Computed values

orthorhombic TaNbRu5Co (#71) | PBE (remark: without LO-TO splitting) | top zone-centre optical mode: 240 cm^-1
SrCaZr2O6 (P4/mmm) | SevenNet-l3i5 (machine-learned potential) (remark: without LO-TO splitting) | top zone-centre optical mode: 818 cm^-1
hexagonal CaGa2P2 (#194) | r2SCAN (remark: without LO-TO splitting) | top zone-centre optical mode: 334 cm^-1
orthorhombic Sb2CO5 (#44) | SevenNet-0+D3(BJ) (machine-learned potential) (remark: without LO-TO splitting) | top zone-centre optical mode: 1460 cm^-1
rhombohedral Hf4NbN5 (#166) | MACE-MPA-0 (machine-learned potential) (remark: without LO-TO splitting) | top zone-centre optical mode: 467 cm^-1
tetragonal GeSi3 (#115) | r2SCAN (remark: without LO-TO splitting) | top zone-centre optical mode: 494 cm^-1; vs observed: Si0.75Ge0.25 (diamond-type random alloy, Fd-3m): highest zone-centre phonon 502 cm⁻¹ (film, 300 K, Raman scattering)
orthorhombic SnSi3Ge4 (#25), +1% biaxial strain parallel to (001) | GFN1-xTB (tight binding) (remark: without LO-TO splitting) | top zone-centre optical mode: 336 cm^-1
BaGaGeH (P3m1), +3% biaxial strain in the (11-20) plane | PET-OMat-S (machine-learned potential) (remark: without LO-TO splitting) | top zone-centre optical mode: 1087 cm^-1
trigonal Hg2AsI (#156) | PET-OMat-S (machine-learned potential) (remark: without LO-TO splitting) | top zone-centre optical mode: 105 cm^-1
tetragonal ScInN2 (#123) | r2SCAN (remark: without LO-TO splitting) | top zone-centre optical mode: 527 cm^-1
rhombohedral RuIr3O8 (#148) | MACE-MPA-0 (machine-learned potential) (remark: without LO-TO splitting) | top zone-centre optical mode: 558 cm^-1
monoclinic nickel diarsenide (#15), uniaxial strain ∥ [001]: +1% | PBE (remark: without LO-TO splitting) | top zone-centre optical mode: 306 cm^-1